First-principles data

With PBEsol, we obtain for monoclinic TiNb5W2C4 in Pm a V/N of 13 Å³/atom.

With PBE, we obtain for wulfenite (lead molybdenum oxide) in I41/a a V/N of 16 Å³/atom. As measured, it has a volume of 14.88 Å³/atom (diffraction).

Calculations on Si3Ge in C2 with GFN1-xTB (tight binding) yield a V/N of 21 Å³/atom.

Calculations on rhombohedral bismuth antimonide (BiSb) in R3m with PET-MAD-S 1.6 (machine-learned potential) yield a V/N of 34 Å³/atom.

Calculations on gallium monoarsenide (GaAs) with r2SCAN yield a V/N of 23 Å³/atom. When it is measured, the volume is 22.59 Å³/atom (diffraction).

Calculations on pyrite-type SnO2 in Pa-3 with PBE yield a V/N of 12 Å³/atom. In experiments on SnO2 (P42/mnm), the volume is 11.92 Å³/atom (diffraction).

Calculations on rhombohedral BiSbTe2Se in R3m with PBE+D3(BJ) yield a V/N of 31 Å³/atom.

With r2SCAN, we obtain for triclinic AlIn5N2As3Sb in P1 a V/N of 23 Å³/atom.

With PBE, we obtain for monoclinic AlIn2GaPAs3 in Pm a V/N of 26 Å³/atom.

With PET-MAD-S 1.6+D3(BJ) (machine-learned potential), we obtain for trigonal ordered InSe0.5S0.5 in P3m1 a V/N of 28 Å³/atom.

With PBE, we obtain for monoclinic MgZn2Cd3O6 in C2 a V/N of 15 Å³/atom.

With PBEsol, we obtain for hexagonal antiperovskite NaBa3N a V/N of 41 Å³/atom.

With PBE, we obtain for monoclinic Tl3NSe2S in Cm a V/N of 27 Å³/atom.

Calculations on monoclinic ordered Si1.5Ge1.5N4 in C2 with PBEsol yield a V/N of 10 Å³/atom.

Calculations on monoclinic CaCd2Sb2 in C2/m with r2SCAN yield a V/N of 29 Å³/atom. When CaCd2Sb2 (P-3m1) is measured, the volume is 28.44 Å³/atom (diffraction).

Calculations on rock-salt holmium monobismuthide with PET-OMat-S (machine-learned potential) yield a V/N of 31 Å³/atom. In the lab, HoBi (Fm-3m) shows a volume of 30.20 Å³/atom (diffraction).

Calculations on hexagonal barium cobaltate with PBEsol yield a V/N of 13 Å³/atom. Experimentally, BaCoO3 (P-6m2) has a volume of 13.11 Å³/atom (diffraction).

With AM05, we obtain for zinc-blende ZnS in F-43m a V/N of 20 Å³/atom. In experiments on it, the volume is 20.51 Å³/atom (diffraction).

With PBEsol, we obtain for tetragonal MnCuCdAl in P4mm a V/N of 14 Å³/atom.

With PBEsol, we obtain for orthorhombic NiFe in Pmma a V/N of 11 Å³/atom. As measured, NiFe (P4/mmm) has a volume of 11.49 Å³/atom (diffraction).

Calculations on monoclinic ordered Hf0.5Zr0.5Se2 in C2/m with PBE+D3(BJ) yield a V/N of 24 Å³/atom.

With SevenNet-0 (machine-learned potential), we obtain for hexagonal ScCd3 in P63/mmc a V/N of 22 Å³/atom. When it is measured, the volume is 21.05 Å³/atom (diffraction).

With PBE, we obtain for hexagonal TiCoSi in P-62m a V/N of 13 Å³/atom.

Calculations on rhombohedral cadmium zirconate (CdZrO3) in R32 with MACE-MPA-0 (machine-learned potential) yield a V/N of 14 Å³/atom.